Simulation summary

- MnPt3O8 (R-3m): ωB97X strong optical absorption onset E_onset at 10 μm⁻¹ 8.624 eV, reflectivity at 589 nm 12.54 %, refractive index n (λ = 589 nm) 2.097, Im(ñ) at 589 nm 0.000, refractive index n (λ = 193 nm) 2.339, Im(ñ) at 193 nm 0.000
- SrPbHf2O6 (Pmma, #51), Pmma chemical order, 67% hetero-pairs: OFR2 (remark: doubtful) strong optical absorption onset E_onset at 10 μm⁻¹ 4.162 eV
- ordered CdSe0.5S0.5 (Pmc2_1, #26): DFT (PBEsol) strong optical absorption onset E_onset at 10 μm⁻¹ 2.628 eV, reflectivity at 589 nm 22.66 %, refractive index n (λ = 589 nm) 2.770, Im(ñ) at 589 nm 0.339, refractive index n (λ = 193 nm) 2.229, Im(ñ) at 193 nm 2.005 [experiment: CdSe0.5S0.5 (alloy, P63mc): refractive index 2.35 (film, transmission)]
- NaAlTiSe4 (I-4, #82): CAM-B3LYP strong optical absorption onset E_onset at 10 μm⁻¹ 5.617 eV, reflectivity at 589 nm 11.57 %, refractive index n (λ = 589 nm) 2.031, Im(ñ) at 589 nm 0.000, refractive index n (λ = 193 nm) 2.882, Im(ñ) at 193 nm 1.016